| Crystal | Space group | Case | Method | Remark | Result | observed |
|---|---|---|---|---|---|---|
| cubic tin monophosphide | - | uniaxially strained by +1.5% along [001] | PBEsol | - | density of states N(E) averaged over approximately E_F ± 0.2 eV 0.312 states/eV per atom; Fermi velocity averaged over the Fermi surface 14.16 10⁵ m/s; energy relative to the unstrained structure 2.082 meV per atom; longitudinal stress in uniaxial tension (+) or compression (−) 2.169 GPa | - |
| zirconium niobium nitride (ZrNbN2) | P-6m2 | - | PBE | - | theoretical density 7.804 g/cm^3; mean distance to the closest neighbouring atom 2.231 Å; unit cell dimension a 3.063 Å; lattice constant c 5.557 Å | - |
| MgHgSeTe | R3m | uniaxially strained by -4.5% along [1-100] | PBE | - | volume 31 Å³ per atom | - |
| ZrPCl | P3m1 | +1.2% biaxial strain in the (0001) plane | GW (G0W0@PBE) | - | computed minimum direct band gap 2.623 eV | - |
| cubic Laves phase HfNi2 | - | - | PBE | - | theoretical density 11.85 g/cm^3; mean distance to the closest neighbouring atom 2.588 Å; unit cell dimension a 6.923 Å; mean Hf-site bond distance (CN = 16) 2.902 Å | a = 6.906 Å (diffraction) |
| rutile niobium dioxide | - | - | MACE-MPA-0 (machine-learned potential) | - | elastic tensor component C44 69.64 GPa; ν_VRH 0.357; polycrystalline longitudinal sound velocity 7.601 km s⁻¹; polycrystalline shear wave velocity 3.582 km s⁻¹; Debye characteristic temperature from elastic data 521.0 K | NbO2 (tetragonal, I41/a): Poisson's ratio 0.318 (298 K, Hill average from single-crystal constants, ultrasonic pulse), longitudinal speed of sound 7.832 km/s (296 K, Hill average from single-crystal constants, ultrasonic pulse), transverse speed of sound 4.069 km/s (298 K, Hill average from single-crystal constants, ultrasonic pulse), Debye temperature 594.8 K (296 K, from elastic constants, Hill average of measured single-crystal constants) |
| Sn2Si3CGe4 | R3m | under 2 GPa pressure | PBEsol | - | unit cell dimension a 3.881 Å; lattice constant c 48.58 Å; theoretical density 4.908 g/cm^3; mean distance to the closest neighbouring atom 2.353 Å; shortest Si–X distance (X in the first shell) 2.282 Å; first-shell Si bond distance (max.) 2.385 Å | - |
| AlCu | Pm-3m | - | LDA | - | E_form -0.2 eV/atom | AlCu (η2, C2/m): formation enthalpy -39.9 kJ/mol |
| titanium chromium carbide (TiCrC2) | R-3m | - | PET-OMat-S (machine-learned potential) | - | volume 9 Å³ per atom | - |
| chromium titanium silicide (Cr3TiSi4) | R3 | constrained to the Cr3MnSi4 lattice | LAK | - | computed band gap 0.0 eV | - |
| wurtzite CuCl | P63mc | - | PBEsol | - | E_form -0.4 eV/atom | CuCl (F-43m): formation enthalpy -137 kJ/mol (298 K) |
| Ge3Hf2SnO9 | P3m1 | - | MACE-MPA-0 (machine-learned potential) | without LO-TO splitting | ω_max(Γ) 705 cm-1 | - |
| GeY2O4 | I4/mmm | - | r²SCAN | - | computed band gap 0.0 eV | - |
| nickel cobalt silicide (NiCo2Si3) | P4/mmm | constrained to the RuCo2Si3 lattice | PBEsol | - | mean distance to the closest neighbouring atom 2.428 Å; mean Ni-site bond distance (CN = 14) 2.610 Å | - |
| strontium ruthenium iron oxide (Sr2RuFeO6) | Fm-3m | - | MACE-MPA-0 (machine-learned potential) | - | incompressibility 164 GPa | - |
| iridium platinum silicide (IrPt3Si4) | Pm | - | PBEsol | - | volume 15 Å³ per atom | - |
| iron nickel boride (FeNiB2) | Amm2 | +1% equibiaxial strain in (001) | PET-OMat-S (machine-learned potential) | - | volume 8 Å³ per atom | - |
| copper cobalt manganese oxide (Cu2CoMnO4) | I-4m2 | +1% equibiaxial strain in (001), other strain components zero | PBEsol | - | magnetic moment 0.6 μ_B/atom | - |
| galena (PbS) | Fm-3m | - | revPBE | - | incompressibility 49 GPa | bulk modulus 62.8 GPa (rocksalt (B1)) |
| hafnium titanate (HfTiO4) | I-4m2 | -0.75% equibiaxial strain in (001) | PBE | - | energy relative to the unstrained structure 1.310 meV per atom; half-trace of the in-plane stress tensor (compression negative) -2.012 GPa | - |
| Ti2S3Se | P3m1 | - | rev-vdW-DF2 | - | volume 20 Å³ per atom | - |
| indium gallium aluminum arsenide (In2GaAl4As7) | Imm2 | - | PET-OMAD-S (machine-learned potential) | - | volume 24 Å³ per atom | - |
| In2SeS | - | isolated sheet | PBE | doubtful | valence band maximum below the vacuum level 6.2 eV | - |
| aluminum thiophosphate (AlPS4) | I222 | - | SevenNet-0 (machine-learned potential) | doubtful: it includes the strain energy of another functional's geometry | E_form -0.6 eV/atom | - |